PBE predicts that rock-salt RbI in Fm-3m has a computed smallest direct gap of 3.773 eV. Measurements on it find a band gap of 6.2 eV (at an uncertain temperature).
PBEsol predicts that tetragonal Co1 Ge1 Ni1 Si1 in P4mm (remark: doubtful) has a density of states within about 0.2 eV of the Fermi level of 0.474 states/eV per atom.
PBEsol predicts that rock-salt ZrN in Fm-3m has a density of 7.397 g/cm³, a mean distance to the nearest neighbour of 2.277 Å, a lattice constant a of 4.555 Å and a mean distance from the Zr site to its 6 nearest neighbours of 2.277 Å. Experimentally, ZrN (Fm-3m) has a density of 7.09 g/cm³ (cubic, 298 K) and a = 4.576 Å (cubic, powder).
SevenNet-l3i5 (machine-learned potential) gives rhombohedral Au1 Zn1 in R-3m (remark: doubtful: it relaxed to a cell whose proportions differ from the given one's by over 8%) a volume of 17.0 Å³/atom. As measured, Au1 Zn1 (Pm-3m) has a volume of 15.48 Å³/atom (diffraction).
PET-OMat-S (machine-learned potential) predicts that orthorhombic Nb2 O8 Ru1 W1 in Cmm2 (-1% biaxial strain in the (001) plane) has an energy relative to the unstrained cell of 2.058 meV/atom and a mean in-plane stress, positive in tension of -2.672 GPa.
LDA gives RuPtPd4Si6 in I-42m a formation energy of -0.22 eV/atom.
PBEsol gives rhombohedral Al7 Te10 in R32 (-0.5% biaxial strain in the (10-10) plane) a lattice constant c of 17.80 Å, a density of 4.572 g/cm³, a mean distance to the nearest neighbour of 2.606 Å, a shortest distance from Al to its first shell of neighbours of 2.562 Å, a longest distance from Al to its first shell of neighbours of 2.677 Å and a strain normal to the (10-10) plane of 0.291 %. Experiment gives unstrained Al7 Te10 (R32) a = 14.395, c = 17.932 Å (crystal structure determination).
HSE06 gives a nanosheet of Ge1 S1 a computed band gap of 2.41 eV.